{"compound": "Zn6Ge3Se5S7", "space_group": "P2221", "method": "r²SCAN", "calculated Kane parameter Ep for the transition across the lowest direct bandgap [eV]": 0.01}
{"compound": "tetragonal BaSn4Te5", "space_group": "I4/m", "method": "HSE06", "calculated smallest direct gap [eV]": 1.10}
{"compound": "orthorhombic lithium peroxide", "space_group": "Cmce", "method": "r²SCAN", "calculated band gap [eV]": 3.71, "experiment": "Li2O2 (P63/mmc): optical gap 3.0 eV (powder, 295 K, UV/Vis diffuse reflectance)"}
{"compound": "tetragonal Na2BeGeO4", "space_group": "I-4", "method": "r²SCAN", "optical dielectric constant": 2.76, "lowest optical phonon frequency [cm^-1]": 134, "ω_max(Γ) with LO–TO splitting [cm^-1]": 891, "inverse effective dielectric constant (1/ε∞ − 1/ε_0)": 0.230}
{"compound": "trigonal La2GeI2", "space_group": "P-3m1", "method": "r2SCAN+rVV10", "electron DOS mass [m_0]": 1.22, "smallest principal value of the conduction-band effective mass tensor [m_0]": 0.31, "m*e along the heaviest axis [m_0]": 1.20, "interband spacing to the next-higher band at the electron band edge [eV]": 1.83, "m*_DOS,h [m_0]": 6.71, "smallest principal effective mass of holes [m_0]": 0.86}
{"compound": "rutile titania", "method": "PBEsol, harmonic", "lowest zone-centre optic phonon wavenumber calculated with PBEsol (negative when imaginary) [cm^-1]": 62, "GGA-PBEsol frequency of the top Gamma-point phonon excluding the LO shift [cm^-1]": 795, "PBEsol frequency of the softest cell-doubling mode (negative values denote imaginary modes) [cm^-1]": 52, "most negative phonon frequency (PBEsol, 0 if no imaginary modes) [cm^-1]": -19, "maximum phonon frequency (PBEsol) [cm^-1]": 795, "experiment": "highest zone-centre phonon 826 cm⁻¹ (rutile, Raman-active B2g mode)"}
{"compound": "cubic CuMg3O4", "space_group": "Pm-3m", "method": "r²SCAN", "formation energy [eV atom⁻¹]": -2.39}
{"compound": "PbThSe", "space_group": "P4/nmm", "method": "r²SCAN", "formation energy [eV atom⁻¹]": -1.27}
{"compound": "tetragonal Sr2GaH7", "space_group": "P42/m", "method": "r2SCAN+rVV10", "cell volume per atom [Å3/atom]": 12.9}
{"compound": "hexagonal tantalum disilicide", "method": "r²SCAN", "net transport spin polarization along the majority-spin direction [%]": 0.0, "smallest principal value of the plasma frequency tensor [eV]": 3.34, "ħω_p (largest principal component) [eV]": 4.20, "product of bulk resistivity and electron mean free path [10⁻¹⁶ Ω m²]": 19.7, "best-axis resistivity scaling figure of merit ρ0 × λ [10⁻¹⁶ Ω m²]": 19.5, "ρλ along the worst axis [10⁻¹⁶ Ω m²]": 20.3}
{"compound": "orthorhombic caesium molybdate", "method": "r2SCAN+rVV10", "formation energy [eV atom⁻¹]": -2.32, "experiment": "formation enthalpy -1515 kJ/mol (powder, 298.15 K, solution calorimetry in CsOH solution)"}
{"compound": "cubic MgPd2Sn", "space_group": "Fm-3m", "method": "PBEsol, harmonic", "lowest zone-centre optic phonon wavenumber calculated with PBEsol (negative when imaginary) [cm^-1]": 98, "GGA-PBEsol frequency of the top Gamma-point phonon excluding the LO shift [cm^-1]": 248, "PBEsol frequency of the softest cell-doubling mode (negative values denote imaginary modes) [cm^-1]": 55, "most negative phonon frequency (PBEsol, 0 if no imaginary modes) [cm^-1]": 0, "maximum phonon frequency (PBEsol) [cm^-1]": 261, "centroid of the PBEsol phonon density of states [cm^-1]": 138}
{"compound": "orthorhombic ZrBeB", "space_group": "Pmmm", "method": "r²SCAN", "net magnetization [μB per atom]": 0.00}
{"compound": "trigonal SmAgSe2", "space_group": "P3m1", "system": "temperature: 300, carriers: holes, doping: 19", "method": "strained cells' stresses (PBEsol)", "P-wave modulus M as provided to AMSET [GPa]": 82}
{"compound": "tetragonal Na2LiVS4", "space_group": "I-42m", "method": "HSE06", "calculated smallest direct gap [eV]": 2.00}
{"compound": "rhombohedral Li5HgBi", "space_group": "R3m", "method": "r²SCAN", "net magnetization [μB per atom]": 0.00}